Computed values

Task: estimate the DFT (PBEsol) result for a (112̄0)-oriented surface of rhombohedral CoNaOTe [R3m, #160] (9.8 Å film) (remark: doubtful: the cells may differ in a second way, such as a distortion that only some of them made, so their differences needn't come from the stated change).
Answer: largest on-site spin moment 1.967 μ_B

Task: estimate the r2SCAN+rVV10 result for indium at the lead position (4-fold site) in orthorhombic HfPbO₃ [Pbam, #55] (1 in 8).
Answer: largest on-site spin moment 0.155 μ_B

Task: estimate the DFT (PBE) result for monoclinic Al₁₄GeP₁₂As₃ [Cm, #8] (remark: doubtful).
Answer: largest on-site spin moment 0.030 μ_B

Q: What does r2SCAN meta-GGA give for a neutral tellurium self-interstitial in orthorhombic CdGdCsTe₃ [Cmcm, #63] (36-atom cell)?
A: The largest on-site spin moment is 7.021 μ_B.

Q: What does r2SCAN meta-GGA give for a (100)-oriented film of Ag₃Ni₂ (about 8 Å thick, with Au for the outermost Ag)?
A: The largest on-site spin moment is 0.693 μ_B.

Q: What does HSE03 give for the (11-20) surface of MgMnMo2N4 [P-3m1] (7.1 Å film)?
A: The largest on-site spin moment is 3.303 μ_B.

Measurements on TiMnO3 (R3c) find an ordered moment of 3.9 μB (for Mn, 2 K, neutron diffraction).
Task: estimate the RPBE result for rhombohedral TiMnO₃ [R3c, #161].
Answer: largest on-site spin moment 4.377 μ_B

Task: estimate the mBJ result for antimony at the lead position in tetragonal PbSi₂N₄ [I4̄2d, #122] (1 in 4).
Answer: largest on-site spin moment 0.154 μ_B

Task: estimate the DFT (PBEsol) result for cubic Eu₄Cl₅F₃ [P4̄3m, #215].
Answer: largest on-site spin moment 6.678 μ_B

Q: What does PBE+U give for tetragonal VNbO₄ [I4₁md, #109]?
A: The largest on-site spin moment is 1.790 μ_B.

Q: What does AM05 give for a (0001)-oriented surface of hexagonal Zn₃Mn [P6₃/mmc, #194] (8.7 Å film)?
A: The largest on-site spin moment is 3.684 μ_B.

Q: What does DFT-LDA give for monoclinic CrTiCl₆ [C2, #5]?
A: The largest on-site spin moment is 2.855 μ_B.

Task: estimate the DFT (PBE) result for a (112̄0)-oriented surface of rhombohedral PdFe [R3̄m, #166] (6.8 Å film) (remark: doubtful: differences from other cells or methods may come from unequal k-meshes, smearings or other settings).
Answer: largest on-site spin moment 3.048 μ_B

Q: What does r2SCAN meta-GGA give for a neutral vacant tin site (6-fold site) in spinel Sn₃N₄ (28-atom cell) (remark: doubtful)?
A: The largest on-site spin moment is 0.547 μ_B.

Measurements on ErLaO3 (Pnma) find an ordered moment of 6.34 μB (for Er, 1.5 K).
Q: What does DFT (PBE) give for trigonal ErLaO₃ [P3m1, #156]?
A: The largest on-site spin moment is 2.868 μ_B.

Q: What does DFT (PBE) give for filled skutterudite Os₄EuSb₁₂?
A: The largest on-site spin moment is 6.804 μ_B.